DFT results

* AuBiTeSe (No. 160): PW91 average volume per atom 27.0 Å³/atom
* TiNbSi4 (F222): DFT-PBEsol average volume per atom 14.1 Å³/atom
* 4H-SiC (P63mc), +0.75% biaxial strain in the (0001) plane: CHGNet 0.3.0 (machine-learned potential) average volume per atom 10.6 Å³/atom; vs experiment: unstrained SiC (24-layer polytype, R3m): volume 10.37 Å³/atom (diffraction)
* potassium lutetium sulfide (KLuS$_2$) (No. 166), +3% (10$\bar{1}$0) biaxial strain: PET-OMat-S+D3(BJ) (machine-learned potential) average volume per atom 25.1 Å³/atom; vs experiment: unstrained KLuS2 (R-3m): volume 24.61 Å³/atom (301 K, diffraction)